Relaxed structures from a DFT study of Nb on Dy's site in Dy2O3 (Ia-3)

They can include metastable forms and reference structures, such as a clean host or a free molecule. Learned potentials proposed many of the starting structures, and made any amorphous part.

A periodic cell (Dy31NbO48, charge -1, atomic moments summing to 2.2 μB), relaxed in r2SCAN:
80
Lattice="0 0 -10.5989 0 10.5989 0 10.5989 0 0" pbc="T T T"
Dy 7.944 7.623 -10.597
Dy 2.652 8.322 -10.563
Dy 5.323 10.592 -10.595
Dy 0.086 0.058 -10.517
Dy 2.608 2.966 -10.55
O 3.906 1.407 -9.669
O 6.791 3.942 -9.567
O 1.491 6.678 -9.559
O 9.116 9.242 -9.551
O 9.527 1.513 -9.218
O 0.996 3.867 -9.226
O 6.312 6.826 -9.234
O 4.224 9.188 -9.216
O 6.697 1.045 -9.109
O 3.911 4.259 -9.095
O 9.207 6.356 -9.113
O 1.377 9.504 -9.031
Dy 5.297 2.635 -8.311
Dy 10.597 7.952 -8.277
Nb 2.889 0.222 -8.119
Dy 2.29 5.303 -7.952
Dy 7.596 5.311 -7.956
Dy 8.296 -0.001 -7.948
Dy 0.069 2.592 -7.632
Dy 5.233 8.012 -7.615
O 9.231 4.245 -6.821
O 3.908 6.354 -6.804
O 6.662 9.56 -6.807
O 1.4 0.941 -6.749
O 4.243 1.523 -6.713
O 6.342 3.81 -6.683
O 1.027 6.779 -6.665
O 9.53 9.085 -6.66
O 6.768 6.681 -6.351
O 9.128 1.364 -6.342
O 1.498 3.902 -6.349
O 3.756 9.241 -6.336
Dy 5.245 10.596 -5.362
Dy 2.653 2.276 -5.32
Dy 7.952 2.987 -5.324
Dy 5.28 5.3 -5.317
Dy 10.59 5.284 -5.307
Dy 2.64 7.629 -5.316
Dy 7.924 8.286 -5.301
Dy 0.003 10.573 -5.293
O 6.785 1.377 -4.278
O 3.792 3.921 -4.262
O 9.095 6.666 -4.261
O 1.48 9.211 -4.221
O 1.032 1.49 -3.937
O 9.539 3.798 -3.936
O 4.243 6.792 -3.933
O 6.324 9.114 -3.942
O 3.921 1.043 -3.817
O 6.661 4.259 -3.818
O 1.356 6.334 -3.797
O 9.215 9.537 -3.797
Dy 5.291 2.648 -2.999
Dy 10.595 7.951 -2.974
Dy 7.609 0.011 -2.664
Dy 8.276 5.299 -2.657
Dy 2.982 5.293 -2.644
Dy 2.309 10.596 -2.649
Dy 10.593 2.646 -2.317
Dy 5.289 7.953 -2.319
O 9.241 1.044 -1.48
O 1.359 4.257 -1.494
O 6.659 6.343 -1.501
O 3.934 9.556 -1.497
O 6.36 1.503 -1.39
O 4.243 3.802 -1.371
O 9.529 6.805 -1.378
O 1.047 9.119 -1.341
O 1.502 1.39 -1.098
O 9.095 3.935 -1.058
O 6.808 9.221 -1.075
O 3.791 6.683 -1.04
Dy 7.953 2.311 -0.008
Dy 5.28 5.302 -0.001
Dy 10.588 5.316 -0.007

A periodic cell (Dy31NbO48, charge +1, atomic moments summing to 0.8 μB), relaxed in r2SCAN with forces of up to 0.16 eV/Å left:
80
Lattice="0 0 -10.5989 0 10.5989 0 10.5989 0 0" pbc="T T T"
Dy 0.016 0.037 -10.592
Dy 7.951 7.622 -10.597
Dy 2.658 8.311 -10.592
Dy 5.306 10.591 -10.594
O 6.783 3.933 -9.55
O 1.495 6.699 -9.55
O 9.144 9.243 -9.558
O 3.603 1.27 -9.395
O 9.542 1.509 -9.228
O 1.028 3.824 -9.236
O 6.321 6.818 -9.231
O 4.23 9.169 -9.197
O 6.646 1.056 -9.107
O 3.916 4.22 -9.103
O 9.222 6.371 -9.094
O 1.494 9.637 -9.013
Dy 5.293 2.648 -8.27
Dy 0.016 7.965 -8.287
Nb 3.012 0.008 -7.953
Dy 8.292 0.006 -7.955
Dy 2.303 5.304 -7.954
Dy 7.606 5.305 -7.955
Dy 0.015 2.644 -7.622
Dy 5.293 7.963 -7.641
O 1.494 0.97 -6.894
O 9.223 4.238 -6.817
O 3.915 6.389 -6.807
O 6.647 9.553 -6.803
O 4.226 1.439 -6.715
O 6.32 3.791 -6.679
O 1.028 6.784 -6.674
O 9.541 9.1 -6.681
O 3.605 9.339 -6.514
O 9.145 1.365 -6.351
O 1.495 3.909 -6.359
O 6.783 6.676 -6.358
Dy 5.305 0.018 -5.316
Dy 2.658 2.299 -5.316
Dy 7.952 2.987 -5.313
Dy 5.292 5.314 -5.306
Dy 10.585 5.29 -5.307
Dy 2.607 7.604 -5.307
Dy 7.942 8.287 -5.306
Dy 0.016 10.571 -5.319
O 6.778 1.362 -4.285
O 3.796 3.927 -4.268
O 9.101 6.676 -4.258
O 1.505 9.224 -4.245
O 1.045 1.495 -3.966
O 9.541 3.801 -3.937
O 4.238 6.814 -3.941
O 6.33 9.111 -3.936
O 3.928 1.04 -3.828
O 6.664 4.254 -3.818
O 1.368 6.349 -3.821
O 9.234 9.567 -3.821
Dy 5.29 2.656 -3
Dy 10.592 7.954 -2.984
Dy 2.31 0.006 -2.654
Dy 7.604 0.004 -2.655
Dy 2.984 5.304 -2.656
Dy 8.278 5.304 -2.656
Dy 10.592 2.655 -2.327
Dy 5.29 7.952 -2.311
O 9.235 1.042 -1.49
O 1.368 4.26 -1.49
O 6.664 6.354 -1.493
O 3.928 9.569 -1.484
O 6.332 1.498 -1.376
O 4.239 3.795 -1.37
O 9.541 6.808 -1.374
O 1.045 9.114 -1.345
O 1.504 1.386 -1.065
O 9.101 3.933 -1.054
O 3.796 6.682 -1.043
O 6.777 9.247 -1.026
Dy 7.942 2.322 -0.004
Dy 2.608 3.006 -0.004
Dy 5.292 5.295 -0.005
Dy 10.585 5.319 -0.004

A periodic cell (Dy31NbO48, charge -4, atomic moments summing to 1.5 μB), relaxed in r2SCAN:
80
Lattice="0 0 -10.5989 0 10.5989 0 10.5989 0 0" pbc="T T T"
Dy 7.921 2.333 -10.578
Dy 7.944 7.652 -10.584
Dy 2.663 8.336 -10.552
Dy 5.345 10.596 -10.558
Dy 0.17 0.141 -10.472
Dy 2.502 2.922 -10.432
O 3.989 1.477 -9.791
O 6.759 3.964 -9.57
O 1.494 6.704 -9.572
O 9.129 9.247 -9.532
O 9.47 1.525 -9.223
O 0.869 3.958 -9.204
O 3.871 4.404 -9.244
O 6.313 6.855 -9.246
O 4.194 9.238 -9.179
O 6.69 1.04 -9.086
O 9.193 6.379 -9.113
O 1.381 9.501 -8.984
Nb 2.723 0.443 -8.315
Dy 5.114 2.723 -8.257
Dy 0.024 7.935 -8.268
Dy 8.294 0.009 -7.955
Dy 7.59 5.305 -7.96
Dy 2.324 5.158 -7.862
Dy 0.175 2.52 -7.697
Dy 5.216 8.018 -7.579
O 1.413 0.832 -6.751
O 4.315 1.244 -6.818
O 9.195 4.301 -6.806
O 3.875 6.386 -6.821
O 6.71 9.528 -6.811
O 6.407 3.769 -6.704
O 1.022 6.756 -6.649
O 9.545 9.063 -6.645
O 6.746 6.656 -6.358
O 9.149 1.355 -6.347
O 1.347 3.876 -6.219
O 3.979 9.044 -6.039
Dy 2.76 2.306 -5.522
Dy 5.181 5.18 -5.404
Dy 7.977 2.982 -5.349
Dy 10.549 5.286 -5.314
Dy 2.645 7.572 -5.269
Dy 7.928 8.26 -5.305
Dy 0.021 10.585 -5.286
Dy 5.308 10.573 -5.342
O 6.848 1.368 -4.248
O 3.764 3.877 -4.196
O 9.075 6.683 -4.226
O 1.485 9.2 -4.215
O 1.026 1.501 -3.977
O 3.956 1.047 -3.865
O 9.505 3.817 -3.927
O 4.235 6.711 -3.912
O 6.395 9.088 -3.912
O 6.644 4.237 -3.838
O 9.236 9.54 -3.787
O 1.33 6.328 -3.746
Dy 5.287 2.641 -2.987
Dy 0.004 7.969 -2.949
Dy 2.335 0.039 -2.698
Dy 8.242 5.306 -2.665
Dy 7.644 0.015 -2.639
Dy 2.982 5.248 -2.614
Dy 5.284 7.949 -2.35
Dy 0.001 2.658 -2.348
O 9.244 1.096 -1.484
O 1.331 4.266 -1.469
O 6.662 6.381 -1.526
O 3.957 9.568 -1.521
O 6.375 1.49 -1.384
O 4.292 3.82 -1.401
O 9.507 6.84 -1.378
O 1.078 9.141 -1.334
O 1.504 1.423 -1.207
O 9.064 3.969 -1.058
O 3.789 6.713 -1.057
O 6.819 9.227 -1.071
Dy 5.273 5.305 -0.034
Dy 10.595 5.361 -0.01

A periodic cell (Dy31NbO48, charge -3, atomic moments summing to 0.9 μB), relaxed in r2SCAN with forces of up to 0.18 eV/Å left:
80
Lattice="0 0 -10.5989 0 10.5989 0 10.5989 0 0" pbc="T T T"
Dy 5.293 0.038 -10.563
Dy 5.27 5.325 -10.584
Dy 10.547 5.316 -10.582
Dy 7.965 7.617 -10.556
Dy 2.707 8.333 -10.451
O 3.967 1.567 -9.832
O 1.398 6.695 -9.658
O 6.765 3.929 -9.558
O 9.147 9.238 -9.558
O 9.54 1.52 -9.254
O 1.02 3.83 -9.243
O 6.314 6.811 -9.218
O 6.698 1.065 -9.087
O 3.895 4.296 -9.109
O 9.177 6.31 -9.099
O 4.309 9.284 -9.134
O 1.406 9.762 -9.15
Dy 5.22 2.589 -8.318
Dy 0.181 8.079 -8.196
Dy 2.286 5.374 -7.985
Dy 7.577 5.297 -7.939
Dy 8.295 10.588 -7.949
Dy 0.002 2.648 -7.632
Dy 5.19 7.941 -7.6
Nb 2.719 10.155 -7.595
O 1.39 1.102 -6.919
O 9.19 4.231 -6.793
O 6.679 9.538 -6.821
O 4.215 1.38 -6.713
O 6.313 3.763 -6.662
O 3.898 6.222 -6.708
O 0.876 6.636 -6.693
O 9.467 9.072 -6.682
O 9.126 1.349 -6.372
O 1.498 3.908 -6.357
O 6.77 6.655 -6.331
O 3.984 9.139 -6.112
Dy 2.502 7.686 -5.477
Dy 2.666 2.271 -5.355
Dy 0.176 10.453 -5.441
Dy 5.348 0.015 -5.333
Dy 7.946 2.956 -5.323
Dy 10.588 5.24 -5.283
Dy 5.274 5.307 -5.271
Dy 7.941 8.27 -5.3
O 3.782 3.908 -4.252
O 6.823 1.375 -4.236
O 9.085 6.637 -4.239
O 1.508 9.182 -4.099
O 1.081 1.462 -3.978
O 9.512 3.758 -3.927
O 4.28 6.784 -3.889
O 6.376 9.108 -3.914
O 3.956 1.042 -3.8
O 6.669 4.227 -3.786
O 1.341 6.333 -3.833
O 9.253 9.507 -3.812
Dy 5.293 2.648 -2.976
Dy 0.008 7.943 -2.955
Dy 2.982 5.351 -2.68
Dy 7.644 10.584 -2.664
Dy 8.264 5.29 -2.647
Dy 2.335 10.586 -2.626
Dy 0.011 2.634 -2.353
Dy 5.292 7.965 -2.305
O 9.239 1.06 -1.517
O 1.335 4.28 -1.547
O 6.663 6.348 -1.484
O 3.944 9.557 -1.457
O 6.39 1.514 -1.395
O 4.25 3.87 -1.409
O 9.512 6.795 -1.365
O 1.058 9.092 -1.311
O 1.488 1.403 -1.086
O 9.083 3.914 -1.073
O 6.835 9.232 -1.05
O 3.795 6.711 -1.016
Dy 0.012 0.023 -0.018
Dy 7.939 2.322 -0.005
Dy 2.641 3.037 -0.032

A periodic cell (Dy31NbO48, charge -3, atomic moments summing to 2.1 μB), relaxed in r2SCAN:
80
Lattice="0 0 -10.5989 0 10.5989 0 10.5989 0 0" pbc="T T T"
Dy 7.926 2.329 -10.588
Dy 7.942 7.642 -10.59
Dy 2.658 8.333 -10.559
Dy 5.336 10.597 -10.566
Dy 0.145 0.125 -10.489
Dy 2.53 2.933 -10.485
O 3.979 1.467 -9.738
O 6.764 3.959 -9.562
O 1.498 6.696 -9.562
O 9.128 9.248 -9.544
O 9.479 1.526 -9.226
O 0.925 3.94 -9.209
O 3.873 4.322 -9.199
O 6.312 6.846 -9.242
O 4.188 9.229 -9.187
O 6.687 1.048 -9.084
O 9.197 6.37 -9.114
O 1.37 9.497 -8.982
Nb 2.736 0.37 -8.302
Dy 5.192 2.709 -8.265
Dy 0.009 7.932 -8.268
Dy 8.295 0.005 -7.957
Dy 7.597 5.311 -7.951
Dy 2.318 5.224 -7.886
Dy 0.116 2.549 -7.681
Dy 5.223 8.022 -7.583
O 1.41 0.893 -6.766
O 4.236 1.307 -6.823
O 9.218 4.285 -6.813
O 3.882 6.398 -6.825
O 6.703 9.545 -6.812
O 6.422 3.768 -6.698
O 1.024 6.762 -6.65
O 9.542 9.07 -6.653
O 9.142 1.356 -6.35
O 6.748 6.661 -6.358
O 1.391 3.877 -6.294
O 3.962 9.072 -6.067
Dy 2.739 2.312 -5.447
Dy 5.185 5.187 -5.401
Dy 5.297 10.586 -5.357
Dy 7.977 2.982 -5.333
Dy 10.57 5.279 -5.309
Dy 2.652 7.585 -5.271
Dy 7.924 8.266 -5.304
Dy 0.024 10.581 -5.298
O 6.835 1.374 -4.25
O 3.761 3.886 -4.179
O 9.085 6.677 -4.242
O 1.482 9.205 -4.22
O 1.037 1.508 -3.979
O 3.95 1.055 -3.861
O 9.52 3.815 -3.928
O 4.236 6.72 -3.912
O 6.377 9.102 -3.92
O 6.646 4.239 -3.834
O 1.336 6.327 -3.753
O 9.233 9.545 -3.797
Dy 5.291 2.647 -2.98
Dy 10.597 7.965 -2.958
Dy 2.332 0.026 -2.692
Dy 8.248 5.306 -2.667
Dy 7.635 0.011 -2.646
Dy 2.982 5.264 -2.612
Dy 0 2.654 -2.343
Dy 5.288 7.946 -2.346
O 9.247 1.08 -1.48
O 1.335 4.259 -1.474
O 6.657 6.362 -1.513
O 3.95 9.565 -1.52
O 6.37 1.489 -1.381
O 4.274 3.811 -1.378
O 9.513 6.828 -1.379
O 1.067 9.139 -1.335
O 1.508 1.412 -1.189
O 9.072 3.958 -1.059
O 6.813 9.224 -1.068
O 3.791 6.708 -1.041
Dy 5.265 5.306 -0.014
Dy 10.593 5.345 -0.007

A periodic cell (Dy63NbO96, charge +2), relaxed in r2SCAN:
160
Lattice="-10.5989 -10.5989 0 -10.5989 0 -10.5989 0 -10.5989 -10.5989" pbc="T T T"
O -11.945 -11.867 -20.365
O -14.844 -14.389 -19.835
O -17.282 -16.947 -19.705
Dy -13.587 -15.887 -18.546
Dy -12.89 -10.618 -18.542
Dy -15.905 -13.249 -18.208
Dy -10.555 -7.939 -18.195
O -17.276 -14.848 -17.39
O -14.511 -11.635 -17.413
O -9.222 -9.563 -17.386
O -16.947 -19.706 -17.283
O -14.849 -17.39 -17.276
O -11.649 -12.095 -17.327
O -12.104 -9.23 -17.017
O -19.705 -17.282 -16.947
O -14.408 -14.523 -16.949
Dy -13.249 -18.208 -15.905
Dy -15.899 -15.899 -15.899
Dy -18.546 -13.588 -15.887
Dy -13.252 -12.914 -15.903
Dy -10.596 -10.602 -15.891
Dy -7.94 -8.292 -15.882
O -12.103 -14.535 -14.855
O -9.114 -11.97 -14.86
O -14.398 -9.231 -14.857
O -14.388 -19.835 -14.844
O -17.39 -17.276 -14.848
O -11.635 -17.413 -14.511
O -16.949 -14.409 -14.522
O -14.855 -12.103 -14.535
O -9.561 -9.108 -14.531
O -11.644 -6.8 -14.532
O -14.522 -16.95 -14.409
O -9.231 -14.858 -14.398
O -19.835 -14.845 -14.388
O -11.975 -11.648 -14.423
O -6.665 -9.554 -14.398
Dy -15.887 -18.546 -13.588
Dy -10.602 -13.251 -13.59
Dy -12.914 -15.902 -13.252
Dy -13.59 -10.603 -13.251
Dy -3.001 -10.643 -13.258
Dy -12.905 -5.315 -13.257
Dy -18.208 -15.905 -13.249
Dy -8.294 -10.601 -13.246
Dy -10.618 -18.542 -12.89
Dy -15.902 -13.252 -12.913
Dy -5.315 -13.257 -12.905
Dy -10.597 -7.952 -12.903
O -9.23 -17.017 -12.103
O -14.535 -14.856 -12.103
O -17.327 -11.649 -12.095
O -6.666 -11.636 -12.09
O -11.972 -9.555 -12.098
O -9.227 -6.338 -12.084
O -11.648 -14.423 -11.975
O -9.555 -12.098 -11.973
O -14.859 -9.114 -11.97
O -4.18 -9.094 -11.967
O -6.339 -6.8 -11.966
O -11.635 -3.811 -11.975
O -11.867 -20.366 -11.944
O -20.365 -11.944 -11.867
O -12.094 -17.328 -11.649
O -17.414 -14.511 -11.635
O -6.799 -14.532 -11.643
O -14.423 -11.975 -11.648
O -3.811 -11.975 -11.635
O -9.099 -9.225 -11.643
O -12.09 -6.667 -11.636
Dy -7.939 -18.196 -10.555
Dy -10.601 -15.891 -10.596
Dy -13.251 -13.59 -10.602
Dy -18.543 -12.89 -10.618
Dy -7.952 -12.903 -10.597
Dy -15.891 -10.597 -10.601
Dy -10.598 -10.598 -10.598
Dy -5.307 -10.601 -10.596
Dy -13.245 -8.295 -10.6
Dy -2.656 -8.308 -10.58
Dy -7.946 -7.607 -10.595
Dy -10.596 -5.307 -10.601
Dy -5.299 -5.299 -10.598
Dy -13.258 -3.001 -10.642
O -9.107 -14.531 -9.561
O -12.098 -11.973 -9.555
O -17.386 -9.222 -9.563
O -14.397 -6.666 -9.554
O -3.784 -6.687 -9.562
O -6.775 -9.223 -9.55
O -9.103 -3.87 -9.549
O -0.83 -9.254 -9.331
O -9.331 -0.832 -9.254
O -9.563 -17.386 -9.222
O -14.858 -14.398 -9.23
O -17.017 -12.104 -9.23
O -6.338 -12.084 -9.227
O -11.642 -9.099 -9.225
O -9.55 -6.775 -9.223
O -11.97 -14.86 -9.114
O -9.224 -11.643 -9.099
O -14.531 -9.562 -9.107
O -3.87 -9.549 -9.103
O -6.662 -6.342 -9.094
O -11.967 -4.181 -9.094
Dy -10.6 -13.246 -8.294
Dy -15.882 -7.94 -8.292
Dy -5.295 -7.946 -8.283
Dy -10.579 -2.655 -8.308
Dy -12.903 -10.597 -7.952
Dy -8.292 -15.882 -7.94
Dy -18.196 -10.555 -7.939
Dy -7.607 -10.595 -7.946
Dy -8.284 -5.295 -7.945
Dy -2.989 -5.293 -7.947
Dy -10.595 -7.946 -7.607
Dy -5.31 -2.651 -7.61
O -14.531 -11.644 -6.8
O -9.223 -9.55 -6.775
O -1.362 -6.353 -6.808
O -11.966 -6.339 -6.799
O -6.675 -4.248 -6.789
O -9.554 -14.398 -6.665
O -11.636 -12.09 -6.666
O -6.342 -9.095 -6.662
O -4.248 -6.789 -6.675
O -9.562 -3.783 -6.687
O -6.808 -1.362 -6.353
O -6.799 -11.967 -6.339
O -12.084 -9.227 -6.338
O -9.094 -6.662 -6.341
O -3.808 -3.922 -6.349
Dy -13.257 -12.906 -5.316
Dy -10.601 -10.596 -5.307
Dy -5.299 -10.599 -5.298
Dy -7.945 -8.284 -5.294
Dy -2.651 -7.61 -5.31
Dy -10.598 -5.298 -5.299
Dy -5.299 -5.299 -5.299
Dy 0 -5.299 -5.298
Dy -7.948 -2.989 -5.293
Dy -5.298 0 -5.299
O -9.094 -11.967 -4.181
O -6.789 -6.675 -4.248
O -1.492 -3.915 -4.25
O -9.549 -9.104 -3.869
O -6.348 -3.808 -3.922
O -4.25 -1.492 -3.915
O -11.975 -11.635 -3.811
O -6.687 -9.562 -3.783
O -3.922 -6.349 -3.808
Dy -10.642 -13.258 -3.001
Dy -5.292 -7.948 -2.989
Dy -8.308 -10.58 -2.655
Dy -7.609 -5.31 -2.651
O -3.915 -4.25 -1.492
O -6.352 -6.808 -1.362
O -9.254 -9.331 -0.83
Dy -5.298 -5.299 0
Nb 0 0.002 0.001

A periodic cell (Dy63NbO96, atomic moments summing to 1.6 μB), relaxed in r2SCAN:
160
Lattice="-10.5989 -10.5989 0 -10.5989 0 -10.5989 0 -10.5989 -10.5989" pbc="T T T"
O -12.04 -11.914 -20.21
O -14.844 -14.389 -19.833
O -17.276 -16.95 -19.704
Dy -13.586 -15.887 -18.553
Dy -12.886 -10.595 -18.568
Dy -15.9 -13.246 -18.208
Dy -10.593 -7.967 -18.23
O -17.272 -14.852 -17.396
O -14.523 -11.642 -17.403
O -9.227 -9.56 -17.391
O -16.947 -19.704 -17.28
O -14.849 -17.392 -17.276
O -11.639 -12.094 -17.291
O -12.094 -9.227 -16.956
O -19.704 -17.277 -16.948
O -14.403 -14.525 -16.948
Dy -13.247 -18.207 -15.901
Dy -15.899 -15.9 -15.904
Dy -18.551 -13.59 -15.892
Dy -13.247 -12.903 -15.911
Dy -10.6 -10.598 -15.901
Dy -7.949 -8.293 -15.9
O -17.392 -17.274 -14.854
O -12.098 -14.528 -14.857
O -9.106 -11.971 -14.852
O -14.4 -9.227 -14.855
O -14.388 -19.832 -14.844
O -11.641 -17.406 -14.52
O -16.942 -14.406 -14.529
O -14.85 -12.099 -14.531
O -9.555 -9.103 -14.526
O -11.644 -6.796 -14.527
O -14.525 -16.945 -14.408
O -9.228 -14.857 -14.398
O -19.83 -14.847 -14.392
O -11.972 -11.645 -14.41
O -6.669 -9.555 -14.402
Dy -15.889 -18.552 -13.59
Dy -10.602 -13.249 -13.593
Dy -18.205 -15.9 -13.25
Dy -12.906 -15.904 -13.252
Dy -13.59 -10.601 -13.252
Dy -8.294 -10.598 -13.248
Dy -2.974 -10.613 -13.228
Dy -12.905 -5.299 -13.249
Dy -10.615 -18.571 -12.881
Dy -15.897 -13.252 -12.911
Dy -5.304 -13.249 -12.903
Dy -10.598 -7.949 -12.905
O -9.23 -16.981 -12.096
O -14.524 -14.857 -12.097
O -17.266 -11.643 -12.1
O -6.676 -11.643 -12.094
O -11.97 -9.555 -12.096
O -9.227 -6.342 -12.091
O -11.938 -20.205 -12.013
O -11.642 -14.409 -11.975
O -9.558 -12.095 -11.972
O -14.85 -9.106 -11.971
O -4.236 -9.106 -11.971
O -6.341 -6.801 -11.97
O -11.643 -3.811 -11.97
O -20.152 -12.072 -11.948
O -12.099 -17.282 -11.645
O -17.395 -14.527 -11.649
O -6.799 -14.53 -11.642
O -14.398 -11.976 -11.647
O -3.817 -11.968 -11.637
O -9.101 -9.225 -11.642
O -12.091 -6.671 -11.64
Dy -7.965 -18.23 -10.584
Dy -10.6 -15.904 -10.601
Dy -13.247 -13.595 -10.601
Dy -18.554 -12.897 -10.615
Dy -7.953 -12.905 -10.598
Dy -15.891 -10.606 -10.6
Dy -10.598 -10.598 -10.598
Dy -5.307 -10.592 -10.597
Dy -13.245 -8.292 -10.6
Dy -2.644 -8.302 -10.584
Dy -7.95 -7.602 -10.597
Dy -10.597 -5.294 -10.597
Dy -5.298 -5.3 -10.598
Dy -13.232 -2.968 -10.614
O -9.106 -14.527 -9.557
O -12.095 -11.972 -9.556
O -17.381 -9.229 -9.561
O -14.398 -6.667 -9.555
O -9.098 -3.916 -9.552
O -6.799 -9.222 -9.55
O -3.802 -6.671 -9.548
O -9.555 -17.387 -9.228
O -14.855 -14.397 -9.227
O -16.962 -12.092 -9.226
O -6.348 -12.091 -9.227
O -11.64 -9.101 -9.225
O -1.044 -9.127 -9.25
O -9.556 -6.788 -9.223
O -9.26 -0.992 -9.186
O -11.97 -14.856 -9.106
O -9.227 -11.642 -9.1
O -14.521 -9.555 -9.104
O -3.931 -9.554 -9.098
O -6.672 -6.34 -9.1
O -11.967 -4.217 -9.102
Dy -10.6 -13.249 -8.293
Dy -15.894 -7.948 -8.294
Dy -5.301 -7.946 -8.287
Dy -10.583 -2.626 -8.318
Dy -18.223 -10.584 -7.969
Dy -8.293 -15.899 -7.949
Dy -12.904 -10.599 -7.949
Dy -7.607 -10.596 -7.945
Dy -8.291 -5.293 -7.946
Dy -2.992 -5.297 -7.947
Dy -10.596 -7.948 -7.604
Dy -5.308 -2.645 -7.608
O -14.528 -11.643 -6.796
O -9.225 -9.552 -6.787
O -1.368 -6.351 -6.805
O -11.968 -6.34 -6.799
O -6.673 -4.252 -6.79
O -9.554 -14.403 -6.671
O -11.642 -12.094 -6.671
O -6.347 -9.099 -6.665
O -4.255 -6.792 -6.669
O -9.555 -3.79 -6.678
O -6.809 -1.365 -6.353
O -6.797 -11.97 -6.342
O -12.092 -9.226 -6.345
O -9.099 -6.669 -6.34
O -3.806 -3.923 -6.343
Dy -13.249 -12.904 -5.298
Dy -10.598 -10.599 -5.297
Dy -5.3 -10.599 -5.298
Dy -7.951 -8.294 -5.287
Dy -2.646 -7.608 -5.305
Dy -10.598 -5.298 -5.299
Dy -5.298 -5.297 -5.294
Dy 0.001 -5.3 -5.298
Dy -7.95 -2.99 -5.296
Dy -5.299 0.001 -5.299
O -9.104 -11.97 -4.242
O -6.794 -6.673 -4.25
O -1.495 -3.921 -4.25
O -9.559 -9.104 -3.906
O -6.348 -3.806 -3.922
O -4.25 -1.494 -3.918
O -11.97 -11.638 -3.807
O -6.675 -9.555 -3.793
O -3.925 -6.345 -3.802
Dy -10.605 -13.231 -2.968
Dy -5.297 -7.952 -2.989
Dy -8.312 -10.603 -2.63
Dy -7.611 -5.31 -2.644
O -3.922 -4.247 -1.495
O -6.353 -6.808 -1.364
O -9.159 -9.284 -0.986
Dy -5.299 -5.298 0
Nb 0.001 0 0.001
